Calculated properties

| Crystal | Space group | Case | expt. | Method | Remark | Magnetic moment [μB per atom] |
|---|---|---|---|---|---|---|
| Mn6IrPtN2 | P4/mmm | - | - | LAK | - | 2.17 |
| B6 Mn12 Y1 | R3̄m | - | - | GGA-PBE | - | 0.60 |
| Hf1 S4 V1 | P2₁/c | - | - | r2SCAN meta-GGA | - | 0.17 |
| CeB6 | Pm-3m | - | - | GGA-PBE | - | 0.11 |
| Co3Au | Pm-3m | +4.5% uniaxial strain along [111] | - | GGA-PBE | - | 1.30 |
| Cu1 Mn2 Zn1 | P4/mmm | - | - | GGA-PBE | not the ground state | 1.68 |
| Co1 W5 | Cmmm | at 7.5 GPa | - | WC | - | 0.26 |
| S3 Se1 V2 | P6̄m2 | -1.5% biaxial strain in the (0001) plane | - | DFT-LDA | - | 0.14 |
| Ca2FeSbO6 | P21/m | at 4.5 GPa | - | GGA-PBEsol | not the ground state | 0.46 |
| Mg3 Mn1 O6 Zn2 | P3m1 | P3m1 order with 12% unlike pairs | - | GGA-PBEsol | - | 0.41 |
| VNbSe4 | P21/c | - | - | HSE06+D3(BJ) | - | 0.34 |
| Bi2CoAlO6 | Pmm2 | - | - | r2SCAN+rVV10 | not the ground state | 0.40 |
| BaFeO3 | Pm-3m | - | saturation moment per atom = 0.7 μB (cubic perovskite, powder, in a saturating field, magnetisation) | DFT-LDA | - | 0.69 |
| Cu2 O8 S1 Se1 | Amm2 | - | - | GGA-PBEsol | - | 0.17 |
| Hf2TiMoSi2 | P21/m | -1.2% biaxial strain in the (010) plane | - | GGA-PBE | - | 0.10 |
| S4 Sn1 V1 | P3̄m1 | -1% uniaxial strain along [1-100] | - | PBE+D3(BJ) | - | 0.17 |